compound  space group  experiment  theory  volume [Å³ per atom]
USiS  P4/nmm  volume 19.59 Å³/atom (diffraction)  PET-OMat-S (machine-learned potential)  18.8